Calculated properties

With GGA-PBEsol, we obtain for β-lutetium pyrosilicate a B0 of 154 GPa. With vdW-DF-C09, we obtain for rhombohedral ordered K₀.₅Li₀.₅NbO₃ [R3] a CBM effective mass of 0.96 m_0. Calculations on CdZnO2 [P3m1] (+1% biaxial strain in the (0001) plane) with rSCAN yield a calculated bandgap energy of 0.4 eV. Calculations on Ta3VO10 [Pm] (at 10 GPa) with r²SCAN (remark: doubtful) yield a directional harmonic mean hole mass ⟨1/mh*⟩⁻¹ of 2.473 m_0. Calculations on orthorhombic MnFeNi₂ [Pmmm] (at the lattice parameters of MnFePt₂) with optB86b-vdW yield a calculated bandgap energy of 0.0 eV. Calculations on tetragonal ordered Ba₀.₅Sr₀.₅NbO₃ [P4/mmm] (+3% biaxial strain in (100), no Poisson relaxation) with SevenNet-l3i5 (machine-learned potential) yield a strain energy of 29.57 meV per atom and a ⟨σ∥⟩ (tension positive) of 10.54 GPa. With rev-vdW-DF2, we obtain for hexagonal WVSe₂Te₂ [P-6m2] (antiferromagnetic order between adjacent (0001) planes) a magnetic moment per atom of 0.0 μB per atom. Calculations on cubic ScNiSb [F-43m] (at the lattice parameters of ScPtSb) with GGA-PBEsol yield a maximum spin magnetic moment on a single atom of 0.000 Bohr magnetons. Calculations on hexagonal Mo₃ReS₈ [P-6m2] with PBE+D3(BJ) yield an a of 3.147 Å, a c of 23.99 Å, a ρ of 5.897 g/cc, a mean nearest-neighbor separation of 2.398 Å, a distance from sulfur to the closest atom in its first coordination shell of 2.396 Å and a d_max from S to its first coordination shell of 2.400 Å. With r²SCAN, we obtain for monoclinic Ge₂BiSbS₅ [Cm] (uniaxial strain ε = -0.5% along [001]) a strain energy of 0.136 meV per atom and a tension-positive uniaxial stress of -0.279 GPa. Calculations on anti-CdI2-type tantalum hemicarbide with GGA-PBEsol yield an average DOS within approximately ±0.2 eV of the Fermi level of 0.235 states/eV per atom. Calculations on tetragonal TeMoO₆ [P4mm] with PET-MAD-S 1.6 (machine-learned potential) yield a GH of 112.9 GPa, a Young's modulus E in the Hill approximation of 280.2 GPa, an elastic constant C11 of 354.8 GPa, an elastic constant C12 of 204.0 GPa, an elastic constant C13 of 37.70 GPa and an elastic constant C33 of 374.1 GPa. Calculations on Cd4Rh2HgSi [R3m] with GGA-PBEsol yield an average DOS within approximately ±0.2 eV of the Fermi level of 0.377 states/eV per atom. Calculations on trigonal ordered PtS₀.₇₅Se₁.₂₅ [P3m1] with GGA-PBEsol (remark: doubtful: it includes the strain energy of another functional's geometry) yield a formation enthalpy of -0.4 eV/atom. With r²SCAN, we obtain for rhombohedral Fe₄Mn [R-3m] (4.5 GPa) an average DOS within approximately ±0.2 eV of the Fermi level of 0.985 states/eV per atom, a near-EF spin polarization of -24.03 % and a maximum spin magnetic moment on a single atom of 2.639 Bohr magnetons. Calculations on orthorhombic RbAuO₂ [Cmcm] with PET-OMAD-S (machine-learned potential) yield a volume per atom of 22 Å³ per atom. Experiment gives RbAuO2 (Cmcm) a volume of 20.89 Å³/atom (diffraction). Calculations on tetragonal Cr₂OSe [P-4m2] (ISPIN = 1) with LDA yield an a of 3.132 Å, a c of 5.496 Å, a ρ of 6.128 g/cc and a mean nearest-neighbor separation of 1.959 Å. Calculations on orthorhombic ordered In₀.₅Ga₀.₅As₀.₈₇₅Sb₀.₁₂₅ [Amm2] (uniaxial strain ε = -1.6% along [100]) with GGA-PBEsol yield a d_max from Ga to its first coordination shell of 2.594 Å and a mean transverse normal strain of 0.422 %. With GGA-PBEsol, we obtain for rhombohedral silver chromium disulfide [R3m] ((0001) in-plane biaxial strain of -1%) (remark: without LO-TO splitting) a highest phonon wavenumber at q = 0 (without LO–TO splitting) of 382 cm-1. Calculations on TiSiC2 [R3m] with GGA-PBEsol yield a calculated bandgap energy of 1.2 eV. Calculations on Rb2Pd3Se4 [Fddd] (+0.5% uniaxial strain along [010]) with r²SCAN yield a d_max from Pd to its first coordination shell of 2.478 Å. Calculations on BaPbTi2O6 [Pmm2] (+1.5% biaxial strain in the (100) plane) with GGA-PBE (remark: doubtful) yield a CBM effective mass of 0.90 m_0. With GGA-PBE, we obtain for orthorhombic FeCoNi₂ [Pmma] a magnetic moment per atom of 1.4 μB per atom. Calculations on Y2TaNbO8 [Immm] with HSE06@PBE yield a calculated bandgap energy of 4.3 eV. Calculations on orthorhombic magnesium germanium nitride (uniaxial strain ∥ [010]: +3%, transverse dimensions constant) with GGA-PBEsol yield a directional harmonic mean hole mass ⟨1/mh*⟩⁻¹ of 0.542 m_0, a strain energy of 8.066 meV per atom and a tension-positive uniaxial stress of 7.370 GPa. With PET-OMat-S (machine-learned potential), we obtain for orthorhombic Ru₅Co₃Al₈ [Pmmm] (remark: without LO-TO splitting) a highest phonon wavenumber at q = 0 (without LO–TO splitting) of 365 cm-1. Calculations on CsCl-type thallium bromide [Pm-3m] with B3LYP yield a calculated bandgap energy of 2.8 eV. In experiments on it, the band gap is 2.68 eV (CsCl type). With GGA-PBE, we obtain for ErFe6Ga6 [Immm] a formation enthalpy of -0.3 eV/atom. Calculations on orthorhombic MgSnSiO₅ [Amm2] with GGA-PBEsol yield a calculated min. direct gap of 2.665 eV. Calculations on LaNi4Cu [P-6m2] with optB88-vdW yield a magnetic moment per atom of 0.1 μB per atom. Calculations on orthorhombic CdSSe₄ [Pmn2₁] (uniaxial strain ε = +0.8% along [100]) with PBE+D3(BJ) yield a CBM effective mass of 0.92 m_0. Calculations on tetragonal ordered Sc₀.₂₅Ga₀.₂₅Al₀.₅N [P4/mmm] with HSEsol yield a calculated min. direct gap of 1.880 eV.